DFT results

| crystal | symmetry | functional | remark | E_form [eV/atom] | expt. |
|---|---|---|---|---|---|
| KLuO₂ | P6₃/mmc, no. 194 | OFR2 | - | -2.86 | - |
| HfTi₂SiC₄ | P3m1, no. 156 | r2SCAN | - | -0.34 | - |
| Sc₄GaC₂Bi | P6̄m2, no. 187 | HSE06 | - | -0.75 | - |
| MgMn₄S₄Te | I4̄m2, no. 119 | MACE-MPA-0 (machine-learned potential) | - | -0.63 | - |
| LuGa₃ | I4/mmm, no. 139 | PET-OMat-S (machine-learned potential) | - | -0.44 | LuGa3 (Pm-3m): formation enthalpy -209 kJ/mol (high-temperature direct synthesis calorimetry) |
| MnAu₂Ga | Fm3̄m, no. 225 | MACE-MPA-0 (machine-learned potential) | - | -0.13 | - |
| Y₂Cu₂Al | Cmmm, no. 65 | BLYP | doubtful: it includes the strain energy of another functional's geometry | -0.42 | - |
| Zr₆FeCu₅ | Immm, no. 71 | HSE06 | doubtful: it includes the strain energy of another functional's geometry | 0.00 | - |
| In3Ga2P2As3 | Cm | SevenNet-0 (machine-learned potential) | - | -0.27 | - |
| 1:2 ordered perovskite barium magnesium tantalate | - | MACE-MPA-0 (machine-learned potential) | - | -3.16 | - |
| Mg₄N₂Se | Cmcm, no. 63 | PET-OMat-S (machine-learned potential) | - | -0.81 | - |
| C₆H₈N₂O₄ | P2₁/c, no. 14 | rVV10 | - | -0.49 | - |